Simulation summary

[DFT (PBEsol)] Y₂Mn₃CoGe₄ in P-4m2, #115: D(E) averaged from about 0.2 eV below to about 0.2 eV above E_F = 0.641 states/eV per atom, spin polarization around the Fermi energy = -26.94 %, largest on-site spin moment = 2.308 μB
[PET-OMAD-S (machine-learned potential)] Mo₂GaC MAX phase, sheared by +6.75% between the [1-100] and [11-20] axes: strain-induced change in total energy = 13.59 meV per atom, stress in shear = 5.115 GPa
[PET-MAD-S 1.6 (machine-learned potential)] Ba2Cu2PAs in P-6m2: B_0 = 57 GPa
[MACE-MPA-0 (machine-learned potential)] Ti2TaNbRu2Al10 in I4/mmm (remark: doubtful: this method may have relaxed the cell to another structure than the given one): VRH shear modulus G = 37.44 GPa, Young's modulus (Voigt–Reuss–Hill average) = 104.0 GPa, elastic constant C11 = 269.4 GPa, elastic constant C12 = 83.39 GPa, elastic constant C13 = 110.9 GPa, elastic constant C33 = 253.2 GPa
[MS-PBEl] Ti₃Mo₄ in I4/mmm, #139, ε_biax = +1.6% in the (001) plane, all other strains zero: D(E) averaged from about 0.2 eV below to about 0.2 eV above E_F = 1.059 states/eV per atom
[DFT (PBEsol)] Li₂MnZrSe₄ in P2/m, #10, spins antiparallel between neighbouring (100) planes: net spin moment = 0.0 Bohr magnetons per atom
[DFT (PBEsol)] MnTi₂Se₄ in C2/m, #12, parallel spin alignment: net spin moment = 0.5 Bohr magnetons per atom
[r²SCAN+D3(BJ)] C₆H₈Te₄ in P1, #1, at 4 gigapascals: average electron effective mass = 0.74 m_0
[OFR2] Ni₃In in P6₃/mmc, #194, FM state: E_f = -0.1 eV per atom; vs experimental value: Ni3In (P63/mmc): formation enthalpy -47.1 kJ/mol (at 298 K)
[hybrid DFT (HSE06)] Rb2TeCl4Br2 in I4/mmm: theoretical energy gap = 3.0 eV
[SCAN] Rh₂Al₂Si in P-3m1, #164, lattice fixed to that of Co₂Al₂Si: theoretical energy gap = 0.0 eV
[DFT (r2SCAN)] Cs₂CuAuI₆ in I4/mmm, #139: hole effective mass m_h* harmonically averaged over directions = 0.387 m_0
[PET-OMat-S (machine-learned potential)] PbSn₄S₅ in R-3m, #166, +2.4% [0001] uniaxial strain: volume per atom = 26 Å³/atom
[DFT (PBEsol)] FeCoAl₄O₈ in F-43m, #216, lattice fixed to that of CdCoAl₄O₈: net spin moment = 0.5 Bohr magnetons per atom
[TM] L10 FePt in P4/mmm, +4.5% shear strain between [110] and [001]: D(E) averaged from about 0.2 eV below to about 0.2 eV above E_F = 0.614 states/eV per atom, mean carrier speed at the Fermi energy = 5.312 10⁵ m/s, spin polarization around the Fermi energy = -39.07 %, largest on-site spin moment = 2.938 μB, strain-induced change in total energy = 10.97 meV per atom, stress in shear = 5.779 GPa; vs experimental value: FePt (P4/mmm): ordered moment 2.8 μB (for Fe, by neutron diffraction, on a bulk sample)
[r²SCAN+D3(BJ)] C₁₈H₈N₄O₂ in C2/m, #12, +1% [100] uniaxial strain: strain-induced change in total energy = 0.028 meV per atom, applied uniaxial stress (σ > 0 for tension) = 0.113 GPa
[rev-vdW-DF2] Cu₂N₂C₂SO in Pm, #6: softest optical mode frequency at q = 0 (negative if unstable) = 21.88 1/cm
[optPBE-vdW] Mn₄Co₅ in I4/mmm, #139: D(E) averaged from about 0.2 eV below to about 0.2 eV above E_F = 0.981 states/eV per atom, spin polarization around the Fermi energy = 17.73 %, largest on-site spin moment = 3.006 μB
[EAM (force field)] FeCoPd4Ni10 in C2/m, -1% uniaxial strain along [010]: volume per atom = 12 Å³/atom
[hybrid DFT (HSE06)] Co2FeGa in Fm-3m: volume per atom = 12 Å³/atom; vs experimental value: volume 11.80 Å³/atom (diffraction)
[hybrid DFT (HSE06)] LaCmBr₃Cl₃ in P-6, #174: theoretical energy gap = 5.0 eV
[HSE12] TaW₃Co₈ in P-4m2, #115: net spin moment = 1.6 Bohr magnetons per atom
[DFT (r2SCAN)] Ag₂SnSSe₂ in Cmc2₁, #36: a-axis lattice constant = 12.66 Å, b = 7.346 Å, unit-cell edge length c = 6.856 Å, density = 5.465 g/cm³, mean nearest-neighbor separation = 2.519 Å
[B3PW91] CuBiO₂ in Pma2, #28, at 10 gigapascals (remark: doubtful): theoretical lowest direct band-gap energy E_dir = 1.403 eV